According to WC, Mg2PI [R3m] has an electron effective mass of 0.18 m_0. At the rev-vdW-DF2 level, rock-salt HfN [Fm$\bar{3}$m, No. 225] shows a Voigt-Reuss-Hill Poisson ratio ν$_{VRH}$ of 0.254, a speed of sound (longitudinal, polycrystalline) of 6.031 km/s, a polycrystalline shear wave velocity of 3.463 km/s and a θ$_D$ from elastic constants of 507.2 K. Experimentally, HfN (Fm-3m) has a Poisson's ratio of 0.25 (cubic) and a Debye temperature of 421 K (calorimetric). According to r²SCAN, antifluorite Na$_2$Se has a volume of 25.9 Å^3/atom. Experimentally, Na2Se (Fm-3m) has a volume of 26.31 Å³/atom (diffraction). At the PET-OMat-S (machine-learned potential) level, tetragonal LaCo$_2$Ge$_2$ [I4/mmm, No. 139] shows a formation energy of -0.59 eV atom⁻¹. At the r²SCANh level, tetragonal ordered BaTe$_{0.5}$Se$_{0.5}$ [P4/nmm, No. 129] (m/n superlattice, m = 4, n = 4) shows a calculated bandgap energy of 2.25 eV. According to r²SCAN, rhombohedral Fe$_2$Co$_2$PdPtNi$_2$ [R3m, No. 160] (m/n superlattice, m = 2, n = 2) has a net spin moment of 1.61 μ_B/atom. According to HSE06@PBE, an atomically thin sheet of MoTe$_2$ (remark: doubtful: the step to a band edge, which was taken from another method's bands, may not hold here) has a calculated bandgap energy of 1.64 eV. At the r²SCAN level, rhombohedral TaNbVC$_2$ [R3m, No. 160] shows a volume of 12.0 Å^3/atom. According to GGA-PBEsol, trigonal IrPt [P$\bar{3}$m1, No. 164] (m/n superlattice, m = 3, n = 3) has a c-axis resistivity–mean free path product of 7.417 10⁻¹⁶ Ω m². According to GGA-PBEsol, triclinic Ba$_2$AsPBr$_2$ [P1, No. 1] (m/n superlattice, m = 3, n = 3) has a D$_{calc}$ of 4.638 g/cc, a mean distance to the closest neighbouring atom of 2.799 Å, an a of 8.727 Å, a b-axis length of 8.749 Å, a lattice constant c of 9.432 Å and an average distance from As to its 2 nearest neighbors of 2.727 Å. At the GGA-PBEsol level, monoclinic ordered In$_{0.25}$Ga$_{0.75}$As$_{0.5}$Sb$_{0.5}$ [Pm, No. 6] shows a formation energy of -0.16 eV atom⁻¹. According to DFT-LDA, an atomically thin sheet of ZrAsBr (2L, parallel orientation, As eclipsing As) (remark: doubtful) has an electron affinity χ of 3.90 eV.